First-principles data

At the DFT (LDA) level, ilmenite-type CdSnO3 shows a calculated direct band gap of 1.285 eV. Experimentally, it has a band gap of 3.07 eV (ilmenite). According to MACE-MPA-0 (machine-learned potential), rhombohedral perovskite LaGaO3 has a lowest ω_opt(Γ) (< 0 if imaginary) of 24.38 cm^-1. According to DFT (LDA), GeSi2N4 in R3m (under an applied pressure of 2.5 GPa) has a calculated direct band gap of 2.663 eV. According to MS2, MgZn2O3 in P3m1 has a calculated band-gap energy of 1.24 eV. Experimentally, MgZn2O3 (alloy, P63mc) has a band gap of 3.99 eV (film, optical transmission).